Calculated properties

Within HSE06, the (100) surface of orthorhombic Ge2Si (Pmn2_1) (7.8-Å-thick slab passivated with hydrogen) is found to have a CBM depth below vacuum of 3.03 eV. Within HSE06, an atomically thin sheet of BiI3-type vanadium(III) bromide (1 monolayer) is found to have a magnetization M of 0.50 μ_B/atom. The (110) surface of tetragonal Mg2SO (P4/mmm) (9.7 Å thick film) was studied in PBE, where its specific surface energy equals -0.03 J m⁻². The (100) surface of orthorhombic ordered Si0.5Ge0.5 (Iba2) (10.2-Å-thick slab passivated with hydrogen) was studied in revPBE, where its ionization energy equals 4.04 eV. As measured, bulk ZnS (sphalerite, F-43m) has a band gap of 3.6 eV. The (110) surface of zinc-blende ZnS (F-43m) (7.7 Å film) was studied in HSE06@PBE, where its theoretical band gap equals 3.64 eV. Within PBEsol, rhombohedral Sn2ZrTiO6 (R3m) is found to have a one-third of the trace of the high-frequency dielectric tensor of 6.909, an isotropically averaged refractive index n(λ → ∞) of 2.629 and a refractive index difference n_e − n_o of -0.177. The (111) surface of diamond-cubic Ge (Fd-3m) (16.4 Å film, hydrogen-capped) was studied in PBEsol, where its film thickness t between the outermost non-hydrogen atom centers equals 13.84 Å and its smallest separation between two non-hydrogen atoms equals 2.450 Å. Within HSE06, a neutral P interstitial in AlGa3PAs2Sb (P1) (32-atom cell) is found to have a theoretical largest E_g near the Fermi energy of 0.844 eV, a theoretical HOMO-LUMO energy gap ΔE_HL of 0.844 eV, a total spin moment per cell of 1 μB and a largest atomic spin magnetic moment of 0.253 μB. Within LDA, the (11-20) surface of rhombohedral InGa2Al2As5 (R3m) (8.1 Å thick film) is found to have a CBM depth below vacuum of 4.33 eV. The (100) surface of monoclinic IrCo4 (C2/m) (3.6 Å thick film) was studied in revPBE, where its density of states within about 0.2 eV of the Fermi energy equals 1.502 states/eV per atom, its spin polarization around the Fermi energy equals -44.46 % and its largest atomic spin magnetic moment equals 1.880 μB. Within PBE, a neutral cobalt vacancy (site 3 of 3) in orthorhombic CoNiAl2 (Imm2) (24-atom simulation cell, with respect to the elemental phases) is found to have a formation enthalpy of 0.76 eV. Within HSE06@PBE, the (100) surface of Ga2S2Te (I41md) (14.5 Å film) is found to have a theoretical direct gap E_g,dir of 2.717 eV. A neutral hydrogen interstitial in trigonal Cd2HgS2Se (P3m1) (24-atom simulation cell, with respect to the elemental phases) was studied in PET-MAD-S 1.6 (machine-learned potential), where its formation enthalpy equals 0.68 eV. Within HSE06@PBE, an atomically thin sheet of In5GaTe3Se3 (remark: doubtful) is found to have a CBM depth below vacuum of 3.89 eV. monoclinic PdIrGe (Pm) was studied in PBE, where its theoretical band gap equals 0.00 eV. Within LDA, the (100) surface of rutile magnesium fluoride (11.6 Å thick film) (remark: doubtful: it includes the strain energy of another functional's geometry) is found to have a specific surface energy of 0.95 J m⁻². Experimentally, LaNi2P2 (I4/mmm) has a band gap of 0 eV (a metal, no gap). Within PBE, tetragonal LaNi2P2 (I4/mmm) is found to have a theoretical band gap of 0.00 eV. The (100) surface of orthorhombic Y2AlSi2 (Immm) (4.1 Å thick film) was studied in r2SCAN (remark: doubtful: it includes the strain energy of another functional's geometry), where its specific surface energy equals 1.35 J m⁻². The (100) surface of orthorhombic ordered Si0.5Ge0.5O2 (Cmmm) (6.1 Å thick film) was studied in MACE-MPA-0 (machine-learned potential), where its specific surface energy equals 0.93 J m⁻². The (100) surface of tetragonal CaNi2Si2 (I4/mmm) (6.0 Å thick film) was studied in PET-OMat-S (machine-learned potential), where its specific surface energy equals 1.29 J m⁻². Within PBE, ZrTi3O8 (Pm) is found to have a theoretical largest E_g near the Fermi energy of 2.929 eV and a theoretical HOMO-LUMO energy gap ΔE_HL of 2.929 eV. Within PBEsol, the (010) surface of orthorhombic ordered Mo0.75W0.25Si2 (Immm) (3.9 Å thick film) is found to have a WF of 4.51 eV. Substitutional zinc on the boron site in hexagonal BaInBO3F2 (P-62c) (1 in every 6 substituted) was studied in SevenNet-0 (machine-learned potential), where its substitutional energy equals 5.80 eV. Hg substituting for Al in Al2AsPO8 (I-4) (1 in 4) was studied in LDA, where its total spin moment per cell equals 1 μB and its largest atomic spin magnetic moment equals 0.171 μB.